Simulation summary

C15 YbIr2 by r2SCAN -> net magnetic moment μ 0.00 μB per atom
BaBeSi2Te6 (P1, No. 1) by r²SCAN+rVV10, from the elastic constants -> compressional wave speed in the polycrystal 2.99 km s⁻¹, S-wave velocity VS of the polycrystalline aggregate 1.64 km s⁻¹, Debye temperature θD calculated from elastic constants 169 K
MnFe2As3 (P6_3/mcm, No. 193) by PBE -> formation energy from the elements -0.14 eV/atom
Fe3Pt (Fm-3m) by r2SCAN -> formation energy from the elements -0.18 eV/atom
Ca2PdI2 (P-3m1, No. 164) by r²SCAN+rVV10 -> volumetric mass density 4.38 g/cm^3, energy above the convex hull of competing phases 166 meV per atom, E_coh per atom 3.55 eV/atom
Dy3CoGaSe7 (P6_3, No. 173) by r2SCAN -> volumetric mass density 6.95 g/cm^3, energy above the convex hull of competing phases 44 meV per atom
SrOs3Ir3As4 (P-6m2, No. 187) by PBE -> formation energy from the elements -0.11 eV/atom
omeiite (OsAs2) by PBE -> volume 17.4 Å^3/atom; vs lab value: volume = 16.82 Å³/atom (diffraction)
K3Bi4As3 (P-3, No. 147) by PBE -> volume 42.3 Å^3/atom
MoS2Br3 (P-1, No. 2) by r²SCAN+U+rVV10 -> formation energy from the elements -0.40 eV/atom
NdMnReO6 (Pc) by r²SCAN+U -> formation energy from the elements -2.42 eV/atom
Mg2HfSe4 (Imma, No. 74) by r2SCAN -> formation energy from the elements -1.46 eV/atom
Y(OH)2Cl (P2_1/m, No. 11) by r²SCAN+rVV10 -> volumetric mass density 3.76 g/cm^3, energy above the convex hull of competing phases -57 meV per atom, E_coh per atom 5.03 eV/atom
Cu3Au2O6 (C2, No. 5) by HSE06 -> theoretical Eg 0.95 eV
BeCN2 (P63/mmc) by r²SCAN+rVV10 -> volumetric mass density 2.52 g/cm^3, energy above the convex hull of competing phases 330 meV per atom, E_coh per atom 5.61 eV/atom
K2NiAs2 (Cmcm) by PBE -> formation energy from the elements -0.26 eV/atom